First-principles data

Crystal; Symmetry; System; expt.; Functional; Remark; Volume [Å³ per atom]
lanthanum bismuth aluminum oxide (LaBiAl2O6); No. 44; -; -; MACE-MPA-0 (machine-learned potential); -; 11.4
C18H16N2O4; P-1; -; volume = 9.92 Å³/atom (293 K, diffraction); r2SCAN+D3(BJ); -; 9.2
iridium germanide (IrGe); No. 186; -; IrGe (Pnma): volume = 15.37 Å³/atom (diffraction); hybrid DFT (HSE06); -; 20.6
titanium aluminum nitride (TiAlN2); No. 156; -; -; DFT-PBEsol; -; 11.3
BiGaSO6; No. 149; -; -; DFT (LDA); -; 11.1
iron titanium silicide (FeTi2Si2); No. 71; -; -; DFT (r2SCAN); -; 13.7
UCu2P2O10; No. 12; -; -; PBEsol+U; -; 13.1
CsSnBr3; P4/mbm; -1.5% biaxial strain in the (001) plane; -; DFT-PBEsol; -; 37.1
VTiNbS6; Cm; -; -; rev-vdW-DF2; -; 18.4
Sc4RhAu2Ga; R-3m; at 3 GPa; -; DFT (r2SCAN); -; 18.2
hafnium indium nitride (Hf5In2N3); No. 166; -; -; vdW-DF2; -; 16.8
PdFe8Pt; Cmmm; -; -; PET-OMat-S (machine-learned potential); -; 12.7
MgZrRuRh intermetallic; No. 111; -; -; PET-MAD-S 1.6 (machine-learned potential); -; 16.0
zinc rhodium fluoride (ZnRhF6); No. 148; -; -; DFT-PBEsol; -; 12.2
iron cobalt silicide (FeCoSi); No. 62; (010)-plane biaxial strain: +2.4%; -; DFT-PBEsol; -; 10.8
NiAgCu12Ge2; Imm2; -3.6% biaxial strain in the (001) plane; -; DFT (r2SCAN); -; 11.8
Hg5Se3Te2; No. 44; under 2 GPa; -; SevenNet-l3i5 (machine-learned potential); -; 31.6
LiSeO2F; No. 11; -; -; SevenNet-0 (machine-learned potential); doubtful: it relaxed to a cell whose proportions differ from the given one's by over 8%; 15.3
C6H6O4; P21; at 4 GPa; C6H6O4 (P21) at ambient pressure: volume = 9.73 Å³/atom (173 K, diffraction); r2SCAN+D3(BJ); -; 7.7
monoclinic Ga2Se3; -; uniaxial strain ∥ [001]: -2%; unstrained Ga2Se3 (Cc): volume = 24.56 Å³/atom (diffraction); PET-MAD-S 1.6 (machine-learned potential); -; 24.9
HfTa4Mo; Amm2; -; -; TM; -; 18.0
CF4 phase II; -; -; volume = 13.32 Å³/atom (diffraction); r2SCAN+rVV10; -; 11.9
W3In intermetallic; No. 123; -; -; DFT-PBEsol; -; 16.8
Pb6S5Se; No. 12; uniaxial strain ∥ [100]: -1.6%; -; DFT-PBEsol; -; 26.0